Computed values

In the lab, RuO2 (P42/mnm) shows a band gap of 0 eV (a metal, no gap). RuO2 in Pa-3 was studied in HSE, where its calculated electronic band gap equals 0.00 eV.
Within HSE, As2Ba2Cd2O in #139 (same cell size and shape as Ba2Mg2As2O) (remark: doubtful) is found to have a calculated electronic band gap of 0.24 eV.
AlPt3Ta in #63 was studied in GGA-PBEsol, where its calculated electronic band gap equals 0.00 eV.
Within TPSSh, Ga2AlPAs2 in P3m1 is found to have a calculated electronic band gap of 1.80 eV.